Calculated properties

ordered Hf$_{1.5}$Zr$_{0.5}$Sn (P$\bar{4}$m2, No. 115), -1.5% biaxial strain in (001), no Poisson relaxation
functional: r2SCAN
calculated band gap: 0.00 eV

Na2CuAsSe4 (I-42m), on the lattice of Na2CuAsS4
functional: HSE06
calculated band gap: 1.24 eV

CaRhCoP$_2$ (I$\bar{4}$m2, No. 119), sheared by +1.5% between the [110] and [001] axes
functional: HSE06
calculated band gap: 0.00 eV

delafossite AgAlO2 (R-3m), +1.6% biaxial strain in the (0001) plane, other dimensions held
functional: HSE06
calculated band gap: 2.80 eV
measured: unstrained AgAlO2 (3-layer polytype, R-3m): band gap 3.2 eV (powder, diffuse reflectance)

Mg$_2$GaBiO$_6$ (R3, No. 146)
functional: HSE06
calculated band gap: 2.89 eV

GaAl$_2$As$_2$Sb (I$\bar{4}$m2, No. 119), uniaxial [100] strain of +1.5%
functional: evGW@r2SCAN
calculated band gap: 1.81 eV

macedonite (lead titanium oxide), uniaxial [110] strain of +0.75%
functional: WC
calculated band gap: 1.67 eV

Ca$_2$BiSb$_2$ (Immm, No. 71), -2.4% (100) biaxial strain
functional: r2SCAN
calculated band gap: 0.00 eV

Heusler TiCo$_2$Al, +3.6% (001) biaxial strain
functional: TASK
remark: doubtful
calculated band gap: 0.00 eV

niobium monoboride (P2$_1$/m, No. 11)
functional: HSE06
calculated band gap: 0.00 eV
measured: NbB (B_f, Cmcm): band gap 0 eV (a metal, no gap)

rubidium hydrogen sulfide (Cmcm, No. 63), +2% biaxial strain in (001), no Poisson relaxation
functional: HSE06
calculated band gap: 4.14 eV

HgZn$_2$SSe$_2$ (Imm2, No. 44)
functional: evGW@r2SCAN
calculated band gap: 1.52 eV